Simulation summary

ScMnPt2 (space group Pmmm) by r²SCAN → principal EFG component Vzz at the Pt site -11.9 ×10²¹ V/m², Pt-site field-gradient asymmetry parameter 0.13
LaIrAuAl₅ (space group #44) by r²SCAN → absolute value of eQV_zz/h at the gold nucleus 51.9 MHz, highest Au NQR frequency 26.2 MHz
cubic ZrN(100)/tetragonal TaP(001) junction by r2SCAN+rVV10 (remark: the work of separation and contact potential missed their lab checks) → interfacial work of separation 3.71 J m⁻²
K₃Ba₃IrO₈ (space group #166), 193Ir Mössbauer effect by r²SCAN → electric quadrupole splitting at the iridium nucleus 0.29 mm/s, principal EFG component Vzz at the Ir site 1.90 ×10²¹ V/m², Ir-site field-gradient asymmetry parameter 0.00
SmVO₃ (space group #14) by r2SCAN+U → volume 12 A^3/atom; vs experiment: SmVO3 (Pm-3m): volume = 11.77 Å³/atom (diffraction)
LaIrBr (space group #164), 193Ir Mössbauer effect by r2SCAN+rVV10 → electric quadrupole splitting at the iridium nucleus 2.55 mm/s, principal EFG component Vzz at the Ir site 16.5 ×10²¹ V/m², Ir-site field-gradient asymmetry parameter 0.00
LaIr₂O₆ (space group #162) by r²SCAN → principal EFG component Vzz at the Ir site 5.35 ×10²¹ V/m², Ir-site field-gradient asymmetry parameter 0.00
SmIrGe₂ (space group #71), 193Ir Mössbauer effect by r²SCAN → electric quadrupole splitting at the iridium nucleus -2.72 mm/s, principal EFG component Vzz at the Ir site -16.0 ×10²¹ V/m², Ir-site field-gradient asymmetry parameter 0.80